Crystal & Space group & System & Theory & Remark & Result & expt. \\
\hline
rhombohedral SnCN$_2$ & R$\bar{3}$m & - & MACE-MPA-0 (machine-learned potential) & - & volume per atom 16.8 Å3/atom & - \\
InGaAl2O6 & Cm & +4.5% biaxial strain in the (100) plane & PBE+D3(BJ) & - & electron band mass 0.29 m_0 & - \\
rhombohedral Li$_2$AsBiO$_6$ & R3 & - & GGA-PBEsol & - & electron band mass 0.48 m_0 & - \\
hexagonal VTa$_2$N$_3$ & P$\bar{6}$ & -0.75% biaxial strain in the (0001) plane & GGA-PBE & - & calculated band gap 0.00 eV & - \\
rhombohedral B$_2$NAs & R3m & - & GGA-PBE & - & formation enthalpy 0.16 eV per atom & - \\
NbAl5 & P6322 & - & GGA-PBE & - & formation enthalpy -0.21 eV per atom & - \\
trigonal GaCuS$_2$ & P3m1 & - & SCAN & - & calculated band gap 0.00 eV & GaCuS2 (I-42d): band gap = 2.53 eV \\
hexagonal ZrSiC$_2$ & P6$_3$mc & - & RPBE & - & calculated lowest direct band-gap energy E$_{dir}$ 0.715 eV & - \\
In5P4As & R3m & - & GGA-PBEsol & - & cell parameter a 4.183 Å; cell parameter along the c axis 51.24 Å; density ρ 4.958 g/cm³; average nearest-neighbor distance 2.551 Å & - \\
zinc-blende InP & - & +2% uniaxial strain along [111], other dimensions held & r2SCAN+rVV10 & - & electron band mass 0.07 m_0 & unstrained InP (zincblende, F-43m): electron mass = 0.077 m_e (300 K) \\
tetragonal NbSiAs & P4/nmm & - & GGA-PBE & - & cell parameter a 3.509 Å; cell parameter along the c axis 7.955 Å; density ρ 6.643 g/cm³; average nearest-neighbor distance 2.618 Å & a = 3.491, c = 7.899 Å \\
α-W2C & P-3m1 & - & revTPSS & - & near-Fermi-level density of states (DOS, window half-width ≈ 0.2 eV) 0.468 states/eV per atom; mean Fermi velocity ⟨v$_F$⟩ 6.952 10⁵ m/s; energy relative to the P$\bar{3}$1m phase 59.92 meV per atom & - \\
Hf3NbO8 & Amm2 & - & r²SCAN & doubtful & near-Fermi-level density of states (DOS, window half-width ≈ 0.4 eV) 0.300 states/eV per atom & - \\
cubic Al$_4$ZnMgO$_8$ & F$\bar{4}$3m & - & GGA-PBEsol & - & volume per atom 9.5 Å3/atom & - \\
cubic AlB$_3$P$_4$ & P$\bar{4}$3m & - & DFT-LDA & - & volume per atom 13.5 Å3/atom & - \\
tetragonal ordered Ga$_{0.75}$Al$_{0.25}$ & I4/mmm & at 16 GPa & GGA-PBE & - & volume per atom 15.2 Å3/atom & - \\